Relaxed structures from a DFT study of interstitial N in Bi2Te3 (R-3m)

They can include metastable forms and reference structures, such as a clean host or a free molecule. Learned potentials proposed many of the starting structures, and made any amorphous part.

A periodic cell (Bi20NTe30, charge +3), relaxed in HSE06 with forces of up to 0.24 eV/Å left:
51
Lattice="-10.9873 3.8061 0 -2.1975 6.3435 -10.4599 -2.1975 -8.8809 -10.4599" pbc="T T T"
Te -4.411 -2.516 -20.897
Bi -8.853 -0.099 -18.89
Bi -13.129 -0.043 -18.883
Te -6.631 -1.354 -17.177
Te -13.27 2.462 -17.203
Te -11.007 -1.339 -17.13
Te -8.803 -2.503 -14.363
Te -13.174 -2.509 -14.326
Te -4.391 -2.488 -14.308
Te -11 1.311 -14.342
Te -13.171 5.074 -14.257
Te -6.603 1.285 -14.224
Te -8.779 5.059 -14.197
Bi -8.899 -0.025 -12.671
Bi -10.982 -3.771 -12.56
Bi -6.63 -3.784 -12.632
Bi -13.2 0.016 -12.591
Bi -13.137 7.492 -12.573
Bi -4.427 -0.02 -12.519
Bi -11.007 3.761 -12.541
Bi -6.601 3.76 -12.472
Te -4.455 -5.229 -10.664
Te -8.802 -5.078 -10.51
Te -11.029 -1.286 -10.508
Te -6.643 -1.316 -10.511
Te -2.24 -1.334 -10.473
Te -10.974 6.301 -10.473
Te -6.573 6.295 -10.496
Te -8.724 2.442 -10.364
Te -4.373 2.488 -10.441
Bi -4.666 -2.786 -8.836
Bi -2.238 -6.608 -8.617
Bi -8.894 -2.589 -8.451
Bi -2.086 1.322 -8.418
Bi -10.938 1.361 -8.413
Bi -4.418 5.004 -8.397
Bi -8.714 5.067 -8.429
Bi -6.573 1.264 -8.325
N -3.772 -1.698 -7.015
Te -6.67 -3.904 -6.793
Te -8.82 -0.062 -6.697
Te -6.614 3.729 -6.658
Te -10.916 3.799 -6.694
Te -2.178 3.767 -6.696
Te -2.447 -3.066 -6.343
Te -4.152 0.146 -6.242
Te -4.396 2.528 -3.891
Te -2.162 -1.292 -3.804
Te -8.777 2.538 -3.788
Bi -2.218 1.319 -2.18
Bi -6.587 1.255 -2.083

A periodic cell (Bi20NTe30, charge +4, net moment 1 μB), relaxed in DD-RSH-CAM with forces of up to 0.23 eV/Å left:
51
Lattice="-10.9873 3.8061 0 -2.1975 6.3435 -10.4599 -2.1975 -8.8809 -10.4599" pbc="T T T"
Te -4.41 -2.53 -20.912
Bi -8.845 -0.112 -18.894
Bi -13.127 -0.043 -18.889
Te -6.623 -1.354 -17.155
Te -13.265 2.442 -17.176
Te -11.002 -1.338 -17.106
Te -13.169 -2.499 -14.372
Te -8.803 -2.51 -14.412
Te -10.992 1.309 -14.399
Te -4.38 -2.482 -14.346
Te -13.173 5.07 -14.284
Te -6.627 1.263 -14.236
Te -8.799 5.042 -14.221
Bi -6.636 -3.756 -12.662
Bi -8.931 -0.041 -12.698
Bi -10.98 -3.782 -12.577
Bi -13.182 0.041 -12.619
Bi -11.003 3.743 -12.556
Bi -4.416 -0.019 -12.524
Bi -6.653 3.712 -12.459
Bi -13.066 7.448 -12.536
Te -4.432 -5.223 -10.672
Te -8.795 -5.08 -10.525
Te -2.261 -1.367 -10.468
Te -11.023 -1.301 -10.507
Te -6.655 -1.332 -10.521
Te -10.965 6.297 -10.512
Te -6.557 6.296 -10.522
Te -8.768 2.431 -10.355
Te -4.375 2.48 -10.446
Bi -4.697 -2.777 -8.841
Bi -2.209 -6.627 -8.609
Bi -8.896 -2.598 -8.445
Bi -2.097 1.319 -8.415
Bi -10.913 1.363 -8.364
Bi -4.406 5.018 -8.397
Bi -8.676 5.075 -8.399
Bi -6.555 1.259 -8.309
N -3.85 -1.718 -6.955
Te -6.659 -3.923 -6.766
Te -8.802 -0.076 -6.666
Te -10.891 3.82 -6.673
Te -2.175 3.767 -6.687
Te -6.606 3.73 -6.631
Te -4.198 0.184 -6.273
Te -2.479 -2.901 -6.091
Te -4.39 2.541 -3.942
Te -2.178 -1.319 -3.828
Te -8.773 2.522 -3.822
Bi -2.22 1.431 -2.189
Bi -6.577 1.252 -2.099

A periodic cell (Bi20NTe30, charge +3), relaxed in DD-RSH-CAM with forces of up to 0.14 eV/Å left:
51
Lattice="-10.9873 3.8061 0 -2.1975 6.3435 -10.4599 -2.1975 -8.8809 -10.4599" pbc="T T T"
Bi -13.143 -0.053 -18.897
Bi -8.862 -0.117 -18.911
Te -6.634 -1.352 -17.161
Te -13.275 2.448 -17.176
Te -8.88 2.407 -17.236
Te -11.004 -1.343 -17.128
Te -13.164 -2.484 -14.366
Te -8.805 -2.493 -14.4
Te -10.985 1.322 -14.369
Te -4.383 -2.478 -14.339
Te -13.157 5.066 -14.282
Te -6.614 1.283 -14.249
Te -8.777 5.065 -14.239
Bi -6.645 -3.776 -12.666
Bi -8.912 -0.02 -12.668
Bi -10.988 -3.76 -12.571
Bi -13.184 0.055 -12.589
Bi -13.075 7.458 -12.561
Bi -4.414 -0.021 -12.519
Bi -6.661 3.704 -12.458
Bi -10.976 3.757 -12.538
Te -4.426 -5.222 -10.678
Te -2.208 -8.861 -10.454
Te -8.793 -5.071 -10.527
Te -2.261 -1.357 -10.47
Te -11.029 -1.283 -10.509
Te -6.658 -1.328 -10.535
Te -10.939 6.32 -10.522
Te -6.527 6.321 -10.534
Te -8.759 2.444 -10.38
Te -4.364 2.482 -10.441
Bi -4.71 -2.782 -8.802
Bi -2.222 -6.615 -8.602
Bi -8.904 -2.604 -8.446
Bi -2.12 1.311 -8.368
Bi -4.414 5.015 -8.409
Bi -8.689 5.066 -8.43
Bi -6.554 1.239 -8.31
Bi -10.962 1.371 -8.274
N -3.935 -1.822 -6.888
Te -2.182 3.783 -6.67
Te -8.805 -0.083 -6.646
Te -6.601 3.722 -6.645
Te -10.853 3.86 -6.645
Te -4.157 0.141 -6.347
Te -2.434 -2.935 -6.17
Te -4.382 2.524 -3.956
Te -2.161 -1.337 -3.859
Te -8.764 2.538 -3.824
Bi -2.224 1.396 -2.2
Bi -6.582 1.243 -2.099

A periodic cell (Bi20NTe30, charge +2, net moment 1 μB), relaxed in DD-RSH-CAM with forces of up to 0.32 eV/Å left:
51
Lattice="-10.9873 3.8061 0 -2.1975 6.3435 -10.4599 -2.1975 -8.8809 -10.4599" pbc="T T T"
Bi -8.865 -0.095 -18.895
Bi -13.153 -0.04 -18.892
Te -6.635 -1.339 -17.165
Te -8.897 2.422 -17.221
Te -13.287 2.484 -17.193
Te -11.015 -1.344 -17.13
Te -8.796 -2.484 -14.375
Te -13.167 -2.493 -14.343
Te -4.394 -2.478 -14.319
Te -10.995 1.328 -14.342
Te -6.592 1.313 -14.263
Te -13.165 5.088 -14.269
Te -8.771 5.072 -14.214
Bi -10.983 -3.759 -12.576
Bi -6.63 -3.793 -12.637
Bi -13.2 0.03 -12.58
Bi -8.87 -0.004 -12.648
Bi -13.151 7.523 -12.591
Bi -4.427 -0.009 -12.522
Bi -10.99 3.764 -12.522
Bi -6.596 3.761 -12.473
Te -4.456 -5.208 -10.669
Te -8.797 -5.068 -10.515
Te -11.028 -1.264 -10.517
Te -6.667 -1.281 -10.529
Te -2.257 -1.322 -10.453
Te -10.945 6.326 -10.493
Te -6.552 6.32 -10.513
Te -2.202 -8.843 -10.441
Te -8.71 2.46 -10.4
Te -4.36 2.495 -10.436
Bi -4.674 -2.809 -8.782
Bi -2.261 -6.55 -8.604
Bi -8.891 -2.585 -8.449
Bi -2.092 1.301 -8.366
Bi -8.727 5.046 -8.446
Bi -4.417 5.015 -8.408
Bi -6.551 1.219 -8.304
Bi -10.992 1.325 -8.335
N -3.881 -1.84 -6.909
Te -8.823 -0.083 -6.654
Te -2.186 3.791 -6.668
Te -6.597 3.725 -6.649
Te -10.887 3.802 -6.65
Te -2.441 -3.214 -6.464
Te -4.079 0.102 -6.288
Te -4.382 2.526 -3.921
Te -2.15 -1.268 -3.826
Te -8.774 2.554 -3.82
Bi -2.211 1.276 -2.185
Bi -6.591 1.253 -2.098

A periodic cell (Bi20NTe30, charge +1), relaxed in DD-RSH-CAM with forces of up to 0.26 eV/Å left:
51
Lattice="-10.9873 3.8061 0 -2.1975 6.3435 -10.4599 -2.1975 -8.8809 -10.4599" pbc="T T T"
Bi -8.871 -0.09 -18.91
Bi -13.164 -0.044 -18.895
Te -6.641 -1.327 -17.18
Te -13.296 2.503 -17.217
Te -11.019 -1.344 -17.145
Te -13.166 -2.484 -14.352
Te -8.797 -2.472 -14.372
Te -4.403 -2.475 -14.323
Te -10.998 1.337 -14.325
Te -6.577 1.33 -14.288
Te -13.147 5.079 -14.256
Te -8.735 5.08 -14.207
Bi -8.841 0.021 -12.653
Bi -10.994 -3.75 -12.594
Bi -6.628 -3.79 -12.618
Bi -13.211 0.043 -12.567
Bi -13.164 7.521 -12.575
Bi -4.418 -0.014 -12.537
Bi -10.965 3.759 -12.501
Bi -6.573 3.761 -12.458
Te -4.475 -5.21 -10.697
Te -8.808 -5.064 -10.514
Te -11.032 -1.254 -10.528
Te -6.655 -1.263 -10.525
Te -2.246 -1.32 -10.495
Te -10.98 6.298 -10.454
Te -6.554 6.315 -10.504
Te -2.211 -8.839 -10.45
Te -8.698 2.457 -10.406
Te -4.351 2.494 -10.422
Bi -4.611 -2.801 -8.77
Bi -2.283 -6.524 -8.628
Bi -8.885 -2.574 -8.462
Bi -8.771 5.013 -8.451
Bi -11.027 1.289 -8.35
Bi -4.433 5.007 -8.413
Bi -6.533 1.192 -8.273
Bi -2.167 1.283 -8.246
N -3.676 -1.729 -7.078
Te -6.697 -3.9 -6.789
Te -8.842 -0.086 -6.661
Te -6.609 3.716 -6.651
Te -10.908 3.773 -6.621
Te -2.191 3.808 -6.646
Te -2.467 -3.282 -6.541
Te -4.123 0.062 -6.171
Te -4.399 2.535 -3.896
Te -2.136 -1.283 -3.824
Te -8.77 2.548 -3.81
Bi -2.205 1.256 -2.188
Bi -6.607 1.242 -2.065

A periodic cell (Bi20NTe30, net moment 1 μB), relaxed in DD-RSH-CAM with forces of up to 0.19 eV/Å left:
51
Lattice="-10.9873 3.8061 0 -2.1975 6.3435 -10.4599 -2.1975 -8.8809 -10.4599" pbc="T T T"
Te -4.395 -2.562 -20.864
Bi -8.825 0.009 -18.902
Bi -13.166 -0.012 -18.849
Te -6.622 -1.279 -17.187
Te -10.96 -1.323 -17.08
Te -13.225 2.494 -17.129
Te -8.601 -2.899 -14.777
Te -4.35 -2.47 -14.318
Te -13.186 5.148 -14.268
Te -13.201 -2.44 -14.238
Te -6.662 1.25 -14.216
Te -10.997 1.368 -14.221
N -9.523 -2.05 -13.233
Bi -6.562 -3.882 -12.729
Bi -4.431 0.025 -12.525
Bi -13.225 0.082 -12.534
Bi -6.624 3.799 -12.529
Bi -11.017 3.855 -12.527
Bi -13.146 7.672 -12.544
Bi -10.991 -3.507 -12.394
Bi -8.956 -0.048 -12.373
Te -4.414 -5.081 -10.482
Te -8.792 -5.034 -10.475
Te -6.615 -1.306 -10.49
Te -4.387 2.528 -10.474
Te -6.602 6.33 -10.455
Te -2.209 -1.238 -10.437
Te -8.81 2.552 -10.426
Te -10.978 6.361 -10.446
Te -11.06 -1.122 -10.322
Bi -6.611 1.177 -8.49
Bi -2.229 -6.334 -8.376
Bi -4.418 -2.557 -8.41
Bi -8.815 -2.537 -8.365
Bi -2.207 1.269 -8.375
Bi -4.399 5.031 -8.445
Bi -8.789 5.061 -8.368
Bi -11.022 1.343 -8.284
Te -6.63 -3.843 -6.662
Te -4.435 -0.058 -6.679
Te -6.61 3.688 -6.712
Te -2.223 3.782 -6.655
Te -2.268 -3.847 -6.627
Te -8.813 -0.019 -6.638
Te -11.02 3.839 -6.572
Te -6.587 -1.202 -3.789
Te -2.18 -1.237 -3.794
Te -4.312 2.486 -3.834
Te -8.737 2.715 -3.749
Bi -6.611 1.32 -2.041
Bi -2.168 1.252 -2.025

A periodic cell (Bi20NTe30, charge -1), relaxed in DD-RSH-CAM with forces of up to 0.21 eV/Å left:
51
Lattice="-10.9873 3.8061 0 -2.1975 6.3435 -10.4599 -2.1975 -8.8809 -10.4599" pbc="T T T"
Te -4.343 -2.489 -20.324
Bi -8.756 -0.027 -18.835
Bi -13.055 -0.07 -18.718
Te -6.594 -1.287 -17.067
Te -8.8 2.487 -17.097
Te -10.859 -1.383 -17.027
Te -13.184 2.494 -17.017
Te -13.129 -2.433 -14.367
Te -13.207 5.094 -14.314
Te -4.389 -2.499 -14.212
Te -10.954 1.31 -14.229
Te -6.608 1.29 -14.237
Te -8.771 -2.548 -14.117
Bi -11.233 -3.984 -12.565
Bi -13.215 7.825 -12.617
Bi -6.599 -3.836 -12.475
Bi -8.819 -0.052 -12.473
Bi -13.177 0.02 -12.483
Bi -4.381 0.036 -12.525
Bi -6.615 3.807 -12.537
Bi -11.026 3.866 -12.54
Te -2.205 -1.264 -10.456
Te -8.813 2.569 -10.473
Te -6.532 6.343 -10.465
Te -11.031 6.407 -10.465
Te -8.807 -5.123 -10.407
Te -4.33 -5.12 -10.405
Te -11.007 -1.297 -10.416
Te -6.593 -1.29 -10.415
Te -4.4 2.593 -10.446
Bi -8.793 5.07 -8.453
Bi -8.801 -2.567 -8.37
Bi -4.4 -2.553 -8.389
Bi -11.005 1.256 -8.383
Bi -6.612 1.267 -8.44
Bi -2.206 1.291 -8.392
Bi -4.469 5.019 -8.303
Bi -2.195 -6.204 -8.228
Te -8.819 -0.052 -6.662
Te -4.45 -0.009 -6.675
Te -6.731 3.722 -6.687
Te -11.004 3.801 -6.672
Te -2.233 3.74 -6.584
Te -2.214 -3.696 -6.512
Te -2.23 -1.251 -3.966
Te -8.732 2.48 -3.884
Te -6.585 -1.216 -3.802
Te -4.371 2.59 -3.789
Bi -1.983 1.134 -2.152
Bi -6.537 1.293 -2.044
N -11.026 3.775 -1.456

A periodic cell (Bi20NTe30, charge -3), relaxed in DD-RSH-CAM with forces of up to 0.28 eV/Å left:
51
Lattice="-10.9873 3.8061 0 -2.1975 6.3435 -10.4599 -2.1975 -8.8809 -10.4599" pbc="T T T"
Bi -13.205 -0.085 -18.864
Bi -8.738 0.099 -18.892
Te -6.64 -1.36 -17.176
Te -10.957 -1.257 -17.159
Te -13.184 2.449 -17.174
Te -4.412 -2.492 -14.358
Te -13.137 -2.537 -14.325
Te -10.962 1.304 -14.329
Te -6.672 1.325 -14.298
Te -13.164 5.114 -14.342
Te -8.763 -2.486 -14.246
Te -8.747 5.124 -14.234
Bi -13.169 0.049 -12.618
Bi -4.413 0.006 -12.615
Bi -10.988 3.817 -12.59
Bi -6.565 -3.794 -12.51
Bi -10.981 -3.737 -12.499
Bi -8.792 0.031 -12.486
Bi -6.589 3.8 -12.471
Bi -13.198 7.594 -12.541
Te -13.236 2.533 -10.777
Te -8.783 -5.054 -10.48
Te -4.359 -5.042 -10.493
Te -11.046 -1.231 -10.499
Te -6.598 -1.216 -10.507
Te -4.389 2.486 -10.487
Te -8.887 2.59 -10.519
Te -10.999 6.304 -10.477
Te -6.513 6.357 -10.492
Te -13.169 10.062 -10.534
Bi -2.203 -6.478 -8.461
Bi -6.747 1.269 -8.451
Bi -8.767 -2.498 -8.388
Bi -4.351 4.964 -8.411
Bi -8.724 5.128 -8.417
Bi -4.016 -2.295 -8.199
Bi -11.366 1.462 -8.163
Bi -2.183 0.831 -8.085
N -2.195 -1.288 -7.479
Te -6.636 -3.819 -6.687
Te -8.849 -0.052 -6.651
Te -6.608 3.772 -6.693
Te -2.249 -4.221 -6.598
Te -2.187 3.815 -6.587
Te -4.73 0.185 -6.541
Te -10.672 3.919 -6.49
Te -2.176 -1.224 -3.794
Te -8.727 2.559 -3.756
Te -4.37 2.595 -3.77
Bi -2.165 1.312 -2.068
Bi -6.613 1.25 -1.985

A periodic cell (Bi20NTe30, charge +5), relaxed in DD-RSH-CAM with forces of up to 0.20 eV/Å left:
51
Lattice="-10.9873 3.8061 0 -2.1975 6.3435 -10.4599 -2.1975 -8.8809 -10.4599" pbc="T T T"
N -14.864 1.482 -19.932
Bi -8.766 -0.047 -18.908
Bi -13.207 0.115 -18.853
Te -6.605 -1.384 -17.053
Te -10.959 -1.253 -17.119
Te -13.069 2.558 -16.976
Te -13.121 5.01 -14.453
Te -4.369 -2.505 -14.323
Te -13.051 -2.358 -14.349
Te -6.648 1.206 -14.299
Te -10.887 1.366 -14.258
Te -8.784 -2.503 -14.191
Bi -13.237 7.471 -12.943
Bi -6.675 3.715 -12.684
Bi -4.408 -0.037 -12.597
Bi -13.116 0.084 -12.587
Bi -10.896 -3.665 -12.488
Bi -6.555 -3.738 -12.473
Bi -8.824 0.037 -12.467
Bi -10.954 3.83 -12.547
Te -4.285 -5.224 -10.579
Te -4.359 2.595 -10.629
Te -6.532 6.372 -10.555
Te -8.763 -5.087 -10.465
Te -11.006 -1.318 -10.471
Te -13.167 2.599 -10.466
Te -8.778 2.602 -10.527
Te -11.038 6.556 -10.457
Te -6.504 -1.247 -10.443
Te -3.173 5.626 -10.288
Bi -2.215 1.296 -8.553
Bi -8.856 5.215 -8.453
Bi -2.023 -6.799 -8.419
Bi -8.735 -2.58 -8.401
Bi -6.681 1.237 -8.398
Bi -10.952 1.4 -8.398
Bi -4.414 -2.399 -8.32
Bi -4.612 4.838 -7.78
Te -11.025 3.893 -6.765
Te -6.549 -3.849 -6.676
Te -8.794 -0.056 -6.687
Te -4.445 0.041 -6.687
Te -2.162 3.735 -6.573
Te -7.067 3.545 -6.36
Te -2.168 -3.525 -6.349
Te -2.235 -1.628 -4.37
Te -8.682 2.627 -3.976
Te -6.593 -1.224 -3.893
Te -4.347 2.666 -3.846
Bi -2.168 1.601 -2.177
Bi -6.493 1.242 -2.108

A periodic cell (Bi20NTe30, charge +3), relaxed in DD-RSH-CAM with forces of up to 0.24 eV/Å left:
51
Lattice="-10.9873 3.8061 0 -2.1975 6.3435 -10.4599 -2.1975 -8.8809 -10.4599" pbc="T T T"
Te -4.408 -2.514 -20.893
Bi -8.85 -0.096 -18.882
Bi -13.138 -0.039 -18.873
Te -6.627 -1.347 -17.15
Te -13.271 2.474 -17.18
Te -11.006 -1.339 -17.105
Te -13.173 -2.512 -14.352
Te -8.8 -2.499 -14.389
Te -11.002 1.318 -14.374
Te -4.395 -2.486 -14.337
Te -6.608 1.297 -14.257
Te -13.18 5.085 -14.285
Te -8.776 5.071 -14.226
Bi -8.895 -0.017 -12.682
Bi -10.982 -3.771 -12.57
Bi -6.629 -3.779 -12.636
Bi -13.2 0.017 -12.606
Bi -11.005 3.764 -12.552
Bi -13.142 7.504 -12.58
Bi -4.431 -0.015 -12.535
Bi -6.6 3.765 -12.481
Te -4.459 -5.219 -10.668
Te -8.801 -5.076 -10.507
Te -11.028 -1.283 -10.51
Te -6.655 -1.302 -10.521
Te -2.24 -1.33 -10.479
Te -10.977 6.299 -10.474
Te -6.573 6.302 -10.495
Te -8.729 2.443 -10.367
Te -4.37 2.491 -10.442
Bi -4.648 -2.799 -8.834
Bi -2.242 -6.578 -8.605
Bi -8.885 -2.585 -8.443
Bi -10.952 1.347 -8.392
Bi -2.096 1.31 -8.396
Bi -4.416 5.009 -8.387
Bi -8.722 5.059 -8.418
Bi -6.556 1.241 -8.305
N -3.766 -1.725 -7.006
Te -6.661 -3.897 -6.763
Te -8.821 -0.071 -6.664
Te -10.915 3.794 -6.659
Te -2.182 3.768 -6.668
Te -6.611 3.722 -6.634
Te -2.455 -3.127 -6.354
Te -4.149 0.119 -6.208
Te -4.392 2.527 -3.911
Te -2.159 -1.277 -3.825
Te -8.775 2.541 -3.818
Bi -2.213 1.301 -2.18
Bi -6.589 1.258 -2.088

A periodic cell (Bi20NTe30, atomic moments summing to 0.7 μB), relaxed in r2SCAN+rVV10:
51
Lattice="-10.9873 3.8061 0 -2.1975 6.3435 -10.4599 -2.1975 -8.8809 -10.4599" pbc="T T T"
Te -4.466 -2.395 -20.785
Bi -8.816 -0.018 -18.877
Bi -13.206 0.007 -18.835
Te -11.025 -1.3 -17.115
Te -6.659 -1.306 -17.086
Te -13.204 2.525 -17.09
Te -4.392 -2.469 -14.268
Te -10.979 1.331 -14.253
Te -6.579 1.296 -14.256
Te -8.712 5.017 -14.289
Te -8.868 -2.572 -14.223
Te -13.192 -2.451 -14.232
Te -13.139 5.253 -14.205
Bi -6.628 -3.776 -12.518
Bi -13.211 0.041 -12.522
Bi -8.821 -0.016 -12.527
Bi -4.36 0.056 -12.534
Bi -6.562 3.786 -12.48
Bi -11.007 3.854 -12.493
Bi -11.152 -3.851 -12.363
Bi -13.194 7.902 -12.389
Te -8.812 -5.117 -10.496
Te -6.588 -1.277 -10.471
Te -8.8 2.524 -10.456
Te -6.611 6.339 -10.484
Te -10.996 6.387 -10.477
Te -4.407 -5.044 -10.437
Te -11.004 -1.248 -10.423
Te -4.397 2.512 -10.402
Te -13.176 2.554 -10.446
Bi -8.809 -2.638 -8.501
Bi -6.594 1.23 -8.451
Bi -4.403 -2.535 -8.382
Bi -10.987 1.266 -8.367
Bi -2.181 1.259 -8.393
Bi -8.827 5.088 -8.449
Bi -4.422 5.087 -8.385
Bi -2.229 -6.273 -8.296
Te -6.631 -3.86 -6.679
Te -8.803 -0.131 -6.721
Te -4.42 -0.021 -6.653
Te -6.617 3.806 -6.728
Te -2.232 3.771 -6.667
Te -2.23 -3.775 -6.573
Te -10.961 3.771 -6.605
Te -8.597 2.181 -4.326
Te -4.356 2.612 -3.851
Te -2.209 -1.176 -3.773
N -9.528 3.025 -2.775
Bi -6.566 1.194 -2.258
Bi -2.236 1.35 -2.069
